First-principles data

compound & symmetry & system & method & remark & result & measured \\
\hline
WGeSi & I4mm & - & MACE-MPA-0 (machine-learned potential) & - & shear modulus (Hill average) 149.7 GPa; Young's modulus (Hill average) 364.1 GPa; Poisson's ratio (Hill average) 0.216; longitudinal speed of sound in a polycrystal 6.149 km/s; transverse speed of sound in a polycrystal 3.702 km/s; elastic Debye temperature 500.8 K & - \\
ZnAg$_{2}$SiTe$_{4}$ & I$\bar{4}$, no. 82 & - & DFT-PBEsol & without LO-TO splitting & highest zone-center phonon frequency 331 cm-1 & - \\
ceria (ceric oxide) & - & strained +1.5% in shear between [001] and [110] & PBEsol+D4 & - & computed band gap 2.01 eV & unstrained CeO2 (fluorite, Fm-3m): band gap = 3.23 eV (diffuse reflectance) \\
B$_{2}$Al$_{2}$PAs$_{3}$ & Cm, no. 8 & - & r2SCAN+D3(BJ) & - & formation energy -0.17 eV/atom & - \\
MoTiCAs & P$\bar{6}$m2, no. 187 & - & DFT (r2SCAN) & - & volume 13.2 Å³/atom & - \\
Sb$_{2}$SnSe$_{5}$ & P1, no. 1 & - & rVV10 & without LO-TO splitting & highest zone-center phonon frequency 224 cm-1 & - \\
HgMn$_{2}$MgTe$_{4}$ & Pm, no. 6 & - & HISS & not the ground state & largest spin moment on one atom 4.705 μB & - \\
Hg2AlBiO6 & R3 & on the lattice of Cd2AlBiO6 & DFT (LDA) & doubtful: the gap is so narrow that the bands may be crossed or inverted & computed band gap 0.09 eV & - \\
Al$_{2}$InNAs$_{2}$ & Imm2, no. 44 & ε$_{biax}$ = -0.75% in the (100) plane & r2SCAN+SOC & - & volume 19.5 Å³/atom & - \\
WHfCrN$_{3}$ & P3m1, no. 156 & - & DFT-PBEsol & - & formation energy -0.82 eV/atom & - \\
GaScN$_{2}$ & R$\bar{3}$m, no. 166 & uniaxial [11$\bar{2}$0] strain of +0.8% & hybrid DFT (HSE06) & - & computed smallest direct gap 4.112 eV & - \\
Ga$_{2}$Ca$_{3}$Sb$_{4}$ & C2/c, no. 15 & - & MACE-MPA-0 (machine-learned potential) & - & bulk modulus 34 GPa & - \\
zinc-blende SiGe & - & +3.6% strain along [001], no Poisson relaxation & PET-OMAD-S (machine-learned potential) & - & energy relative to the unstrained cell 10.31 meV/atom; uniaxial stress, positive in tension 4.296 GPa & - \\
Ag$_{2}$Pd$_{4}$La & I4/mmm, no. 139 & - & PET-OMAD-S (machine-learned potential) & - & formation energy -0.36 eV/atom & - \\
Y3Sc2Al2N7 & I4/mmm & - & DFT-PBEsol & without LO-TO splitting & highest zone-center phonon frequency 786 cm-1 & - \\
Hf4AuZn & Cmmm & - & hybrid DFT (HSE06) & - & formation energy -0.32 eV/atom & - \\